Computed values

We ran r²SCAN+U on CoB2O3F2 (space group Cm) and found that its maximum local magnetic moment is 2.59 μ_B, its saturation magnetic polarisation Js is 0.00 T and its FM stabilisation energy against the most favourable competing order is -1 meV per magnetic atom.
When Cs₂FeO(AsO₄) (space group Ama2, #40) is calculated with r²SCAN+U, the maximum local magnetic moment is 3.68 μ_B, the saturation magnetic polarisation Js is 0.00 T and the FM stabilisation energy against the most favourable competing order is -218 meV per magnetic atom.
When LaNbF₇ (space group Pmmn, #59) is calculated with r²SCAN+rVV10, the maximum local magnetic moment is 0.41 μ_B, the saturation magnetic polarisation Js is 0.00 T and the FM stabilisation energy against the most favourable competing order is -14 meV per magnetic atom.
When FeAsO₄ (space group P2₁/c, #14) is calculated with r²SCAN+U, the maximum local magnetic moment is 3.88 μ_B, the saturation magnetic polarisation Js is 0.00 T and the FM stabilisation energy against the most favourable competing order is -33 meV per magnetic atom.
We ran r²SCAN on TlPdF₃ (space group Pm-3m, #221) and found that its maximum local magnetic moment is 1.46 μ_B and its saturation magnetic polarisation Js is 0.29 T.
When NaBa2OsO6 (space group Fm-3m) is calculated with r²SCAN, the maximum local magnetic moment is 0.44 μ_B and the saturation magnetic polarisation Js is 0.08 T. Experiment gives it a saturation moment per atom of 0.02 μB (magnetization).
When CoMnGaO4 (space group Imma) is calculated with r²SCAN+U+rVV10, the maximum local magnetic moment is 3.37 μ_B, the saturation magnetic polarisation Js is 0.00 T and the FM stabilisation energy against the most favourable competing order is -40 meV per magnetic atom.
When VTcBr₆ (space group P-31m, #162) is calculated with r²SCAN+U+rVV10, the maximum local magnetic moment is 2.30 μ_B, the saturation magnetic polarisation Js is 0.00 T and the FM stabilisation energy against the most favourable competing order is -125.9 meV per magnetic atom.
When EuRe₂Al₄ (space group I4/mmm, #139) is calculated with r²SCAN, the maximum local magnetic moment is 6.69 μ_B, the saturation magnetic polarisation Js is 0.69 T, the Fermi-level spin polarization magnitude is 29 % and the FM stabilisation energy against the most favourable competing order is 36 meV per magnetic atom.
When MnMoTeO₆ (space group P2₁2₁2, #18) is calculated with r²SCAN+rVV10, the maximum local magnetic moment is 4.13 μ_B, the saturation magnetic polarisation Js is 0.00 T and the FM stabilisation energy against the most favourable competing order is -18 meV per magnetic atom.
We ran GGA-PBE on MnScTaO₅ (space group Cmc2₁, #36) and found that its maximum local magnetic moment is 3.95 μ_B, its saturation magnetic polarisation Js is 0.00 T and its FM stabilisation energy against the most favourable competing order is -23 meV per magnetic atom.
We ran r²SCAN on Fe5N (space group I4/m) and found that its maximum local magnetic moment is 2.67 μ_B, its saturation magnetic polarisation Js is 2.39 T, its Fermi-level spin polarization magnitude is 60 % and its FM stabilisation energy against the most favourable competing order is 82 meV per magnetic atom.
We ran r²SCAN+rVV10 on VIBr₂ (space group Ama2, #40) (remark: the magnetic order is undecided) and found that its maximum local magnetic moment is 1.86 μ_B, its saturation magnetic polarisation Js is 0.19 T, its Fermi-level spin polarization magnitude is 100 % and its FM stabilisation energy against the most favourable competing order is 2.4 meV per magnetic atom.
When Cs₄FeSe₂I₂ (space group Immm, #71) is calculated with r²SCAN+rVV10, the maximum local magnetic moment is 3.10 μ_B, the saturation magnetic polarisation Js is 0.00 T and the FM stabilisation energy against the most favourable competing order is -363 meV per magnetic atom.
When FeCo₂PdN (space group P4/mmm, #123) is calculated with r²SCAN, the maximum local magnetic moment is 2.83 μ_B, the saturation magnetic polarisation Js is 1.40 T, the Fermi-level spin polarization magnitude is 75 % and the FM stabilisation energy against the most favourable competing order is 84 meV per magnetic atom.
When Eu₂Pd₄CuAu (space group P4/mmm, #123) is calculated with r²SCAN, the maximum local magnetic moment is 6.60 μ_B, the saturation magnetic polarisation Js is 0.00 T, the Fermi-level spin polarization magnitude is 0.0 % and the FM stabilisation energy against the most favourable competing order is -7 meV per magnetic atom.
When MnFe₂As₃ (space group P6₃/mcm, #193) is calculated with GGA-PBE, the maximum local magnetic moment is 2.43 μ_B, the saturation magnetic polarisation Js is 0.00 T, the Fermi-level spin polarization magnitude is 0.0 % and the FM stabilisation energy against the most favourable competing order is -3 meV per magnetic atom.
We ran r²SCAN+rVV10 on KCrSe₂ (space group R-3m, #166) (remark: the magnetic order is undecided) and found that its maximum local magnetic moment is 2.99 μ_B, its saturation magnetic polarisation Js is 0.38 T and its FM stabilisation energy against the most favourable competing order is 0.0 meV per magnetic atom. As measured, it has a saturation moment per atom of 0.6825 μB (in a saturating field, 2 K, vibrating-sample magnetometry).
We ran GGA-PBE on VCoSb (space group F-43m, #216) and found that its maximum local magnetic moment is 1.08 μ_B, its saturation magnetic polarisation Js is 0.24 T, its Fermi-level spin polarization magnitude is 100 % and its FM stabilisation energy against the most favourable competing order is 46 meV per magnetic atom. In experiments on VCoSb (F-43m), the saturation moment per atom is 0.06 μB (C1b, annealed at 850 C, weak itinerant ferromagnet, static magnetization).
We ran HSE on Rb₄RuO₅ (space group C2, #5) and found that its maximum local magnetic moment is 0.91 μ_B, its saturation magnetic polarisation Js is 0.00 T and its FM stabilisation energy against the most favourable competing order is -1 meV per magnetic atom.
When U2TcN2 (space group I4/mmm) is calculated with r²SCAN, the maximum local magnetic moment is 1.37 μ_B, the saturation magnetic polarisation Js is 0.47 T and the Fermi-level spin polarization magnitude is 63 %.
When Mn₅FeAl₂ (space group P-4m2, #115) is calculated with r²SCAN+rVV10, the maximum local magnetic moment is 3.55 μ_B, the saturation magnetic polarisation Js is 0.34 T, the Fermi-level spin polarization magnitude is 75 % and the FM stabilisation energy against the most favourable competing order is -105.8 meV per magnetic atom.
When Sr3Fe2O5 (space group Immm) is calculated with r²SCAN+U+rVV10, the maximum local magnetic moment is 3.37 μ_B, the saturation magnetic polarisation Js is 0.00 T and the FM stabilisation energy against the most favourable competing order is -108 meV per magnetic atom. Experiment gives it an ordered moment of 2.76 μB (for Fe, at 1.4 K, by neutron diffraction, on a powder).
We ran HSE on Ra₂MnO₄ (space group Fmm2, #42) and found that its maximum local magnetic moment is 2.54 μ_B, its saturation magnetic polarisation Js is 0.31 T and its FM stabilisation energy against the most favourable competing order is 3 meV per magnetic atom.
We ran r²SCAN on U₂CN (space group R-3m, #166) and found that its maximum local magnetic moment is 1.24 μ_B, its saturation magnetic polarisation Js is 0.57 T, its Fermi-level spin polarization magnitude is 36 % and its FM stabilisation energy against the most favourable competing order is 17 meV per magnetic atom.
When FeReN₂ (space group P-6m2, #187) is calculated with r²SCAN, the maximum local magnetic moment is 2.94 μ_B, the saturation magnetic polarisation Js is 0.84 T and the Fermi-level spin polarization magnitude is 55 %.
We ran GGA-PBE on GdHgCd (space group P6₃/mmc, #194) and found that its maximum local magnetic moment is 7.10 μ_B, its saturation magnetic polarisation Js is 1.14 T, its Fermi-level spin polarization magnitude is 4 % and its FM stabilisation energy against the most favourable competing order is 7 meV per magnetic atom.
We ran HSE on inverse spinel CuFe₂O₄ (space group Imma, #74) and found that its maximum local magnetic moment is 3.99 μ_B, its saturation magnetic polarisation Js is 0.16 T and its FM stabilisation energy against the most favourable competing order is -143 meV per magnetic atom. Experiment gives CuFe2O4 (phase not stated) a saturation magnetisation of 0.17 T (298 K).
We ran r²SCAN on K3CuMn2Te4 (space group Cm) and found that its maximum local magnetic moment is 4.32 μ_B, its saturation magnetic polarisation Js is 0.00 T and its FM stabilisation energy against the most favourable competing order is -63 meV per magnetic atom.
When Cs₂CuO₂ (space group I4/mmm, #139) is calculated with r²SCAN, the maximum local magnetic moment is 0.40 μ_B and the saturation magnetic polarisation Js is 0.00 T.
When CrMnPt₆ (space group Fm-3m, #225) is calculated with GGA-PBE, the maximum local magnetic moment is 3.90 μ_B, the saturation magnetic polarisation Js is 0.46 T, the Fermi-level spin polarization magnitude is 38 % and the FM stabilisation energy against the most favourable competing order is -6 meV per magnetic atom.
We ran r²SCAN+rVV10 on UAsN (space group I4/mmm, #139) and found that its maximum local magnetic moment is 1.37 μ_B, its saturation magnetic polarisation Js is 0.00 T, its Fermi-level spin polarization magnitude is 0.0 % and its FM stabilisation energy against the most favourable competing order is -6 meV per magnetic atom.